We ran DFT (LDA) on orthorhombic Hg2Zn3S4Se (Imm2) (remark: without LO-TO splitting) and found that its ω_max(Γ) is 317 cm^-1.
When cubic AgCuNiSn (F-43m) is calculated with DFT-PBE, the volume per atom is 15 Å^3/atom.
When neutral V_Ge in trigonal niobium digermanide (P3_212) (27-atom simulation cell, Ge-rich chemical potentials) is calculated with DFT-PBEsol, the ΔEf is 1.9 eV.
When a (110)-cut slab of MnPtSb (≈11 Å thick, Mn → Re substitution at the outermost Mn sites) is calculated with r2SCAN+rVV10, the total magnetic moment per atom is 1.1 μB per atom.
We ran DFT-PBEsol on the trigonal CoAl2(11-20) surface (P-3m1) (4.1 Å thin film) and found that its γ_surf is 1.8 J m-2.
We ran PBE+D3(BJ) on a sheet of Sb2Te3 (R-3m) (2 layers) and found that its cleavage energy is 0.5 J m-2.
Experimentally, bulk Cs2HfCl6 (Fm-3m) has an optical gap of 5.6 eV (powder, photoluminescence excitation maximum of the intrinsic 375 nm emission). We ran HSE06@PBE on the cubic cesium hexachlorohafnate(111) surface (Fm-3m) (17.9 Å thin film) and found that its computed band gap is 5.8 eV.
When the tetragonal SnCuO2(100) surface (P4/nmm) (3.8 Å thin film) is calculated with DFT-PBEsol, the mean NN distance is 2.000 angstrom, the height difference between the highest and lowest nuclei in the film is 1.919 angstrom and the shortest interatomic distance is 1.908 angstrom.
We ran DFT-PBE on the orthorhombic InB2Sb3(100) surface (Imm2) (3.9 Å thin film) and found that its mean NN distance is 2.333 angstrom, its height difference between the highest and lowest nuclei in the film is 2.372 angstrom and its shortest interatomic distance is 2.234 angstrom.
When the tetragonal Nb2Cr2CN(110) surface (P4mm) (8.6 Å thin film) is calculated with DFT-r2SCAN (remark: doubtful), the γ_surf is 2.0 J m-2.
As measured, PbF2 (Pnma) has a volume of 15.91 Å³/atom (diffraction). When orthorhombic lead(II) fluoride is calculated with DFT-r2SCAN, the volume per atom is 16 Å^3/atom.
We ran DFT-PBEsol on neutral Ga_In in hexagonal In2GaAlO6 (P-6m2) (relative to the pure elements, supercell of 30 atoms) and found that its ΔEf is -0.4 eV.
We ran DFT-PBEsol on the orthorhombic PtNiSi2(010) surface (Pmn2_1) (10.8 Å thin film) and found that its density of states N(E) averaged over approximately EF ± 0.2 eV is 0.332 states/eV per atom.
When neutral V_Sn in trigonal SnSi5C6 (P3m1) (relative to the pure elements, supercell of 48 atoms) is calculated with vdW-DF (remark: doubtful: it includes the strain energy of another functional's geometry), the ΔEf is 1.9 eV.
We ran DFT (LDA) on Sb_Se (site 2 of 3) in trigonal In3GaSe3S (P3m1) (ε_biaxial = -1.5%, strain plane (0001) in the ordered-cell basis, Sb doping level 16.7%) and found that its computed energy gap between occupied and unoccupied states is 0.000 eV.
When the zirconium carbosulfide MAX phase(11-20) surface (8.5 Å thin film) is calculated with DFT-PBEsol, the mean NN distance is 2.317 angstrom, the height difference between the highest and lowest nuclei in the film is 7.144 angstrom and the shortest interatomic distance is 2.209 angstrom.